NbMoSe3S (P3m1), -3% biaxial strain in the (0001) plane
functional: DFT (PBEsol)
density of states at the Fermi level: 0.508 states/eV per atom

CaGa2 (R-3m)
functional: PBE+D3(BJ)
density of states at the Fermi level: 0.589 states/eV per atom

rocksalt VN, on the lattice of VC
functional: RPBE
density of states at the Fermi level: 0.986 states/eV per atom
mean Fermi velocity: 4.031 10⁵ m/s

Pt2GeSi (Pmn21)
functional: PW91
density of states at the Fermi level: 0.224 states/eV per atom

Co (Fm-3m)
functional: WC+SOC
density of states at the Fermi level: 1.252 states/eV per atom
mean Fermi velocity: 3.552 10⁵ m/s
largest spin moment on one atom: 1.666 μB
measured: Co (cubic close-packed (fcc), nanocrystalline, Fm-3m): ordered moment = 1.8 μB (film, 21.6 nm, for Co, 300 K, SQUID magnetometry)

Zn2PI (P-6m2), at 0.5 GPa
functional: rVV10
density of states at the Fermi level: 0.202 states/eV per atom
mean Fermi velocity: 4.935 10⁵ m/s

TiV (Cmmm), on the lattice of TiNb
functional: DFT (PBEsol)
density of states at the Fermi level: 2.406 states/eV per atom
mean Fermi velocity: 2.573 10⁵ m/s
spin polarisation near the Fermi level: -1.90 %
largest spin moment on one atom: 0.103 μB

PtRu2GaAl2 (Cmmm), at 5 GPa
functional: DFT (PBE)
density of states at the Fermi level: 0.215 states/eV per atom